Calculated properties

lead bromide PbBr2 (P4_2/mnm, no. 136)
functional: PBE
mean electronic relative permittivity: 5.049
long-wavelength refractive index (mean over directions): 2.247
experiment: PbBr2 (Pnma): refractive index 2.53 (white light)

wurtzite CuI
functional: PBE
remark: doubtful
mean electronic relative permittivity: 6.228
long-wavelength refractive index (mean over directions): 2.496
experiment: CuI (F-43m): electronic permittivity 4.84; CuI (marshite, F-43m): refractive index 2.346 (at 589 nm, natural crystal)

MgBi2CrO6 (R3)
functional: r2SCAN
largest spin moment on one atom: 2.540 μB

scandium sodium zirconium oxide ScNaZr2O6 (I-42m, no. 121)
functional: PBEsol
remark: doubtful
electron effective mass: 2.03 m_e

ordered TiS1.5Se0.5 (P3m1, no. 156), pressurized to 1 GPa
functional: PBE+D3(BJ)
density of states within about 0.2 eV of the Fermi level: 0.239 states/eV per atom

ordered HfSi0.75Ge0.25 (P2/m, no. 10)
functional: PET-OMAD-S (machine-learned potential)
lowest optical phonon at the zone centre (negative if imaginary): -71.15 cm⁻¹

MgZn3Cr8O16 (Cm)
functional: PBE+U
formation energy: -2.36 eV/atom

rock-salt LaAs (Fm-3m)
functional: PBEsol+SOC
remark: doubtful
density of states within about 0.2 eV of the Fermi level: 0.115 states/eV per atom

lanthanum scandium oxide LaScO3 (I4/mcm, no. 140)
functional: WC
remark: doubtful: it includes the strain energy of another functional's geometry
formation energy: -3.66 eV/atom

lithium tantalum vanadium oxide Li2TaVO6 (R3, no. 146)
functional: LDA
calculated band gap: 2.37 eV

zinc nickel oxide ZnNi3O4 (R-3m, no. 166), biaxially strained by -1% in the (0001) plane
functional: PBEsol
magnetic moment: 0.00 μB/atom

Sn3SSeTe (P3m1, no. 156), lattice fixed to that of Ge3SSeTe
functional: LDA
calculated band gap: 0.00 eV

Ga2In4Se5S, freestanding sheet
functional: PBE
remark: doubtful
electron affinity: 4.20 eV

ZrLi2TeO6 (R3, no. 146), +1.6% biaxial strain parallel to (0001), zero out-of-plane strain
functional: PBE
mean distance to the nearest neighbour: 1.990 Å
shortest distance from Li to its first shell of neighbours: 2.062 Å
longest distance from Li to its first shell of neighbours: 2.066 Å

MgZn2O3 (P3m1), +0.75% biaxial strain in the (0001) plane
functional: PET-MAD-S 1.6 (machine-learned potential)
volume: 11.9 Å³/atom

ordered Hf0.5Ti0.5S2, freestanding sheet
functional: PBEsol
hole mass (harmonic mean over directions): 0.174 m_e
mean in-plane Young's modulus of the sheet: 80.41 N/m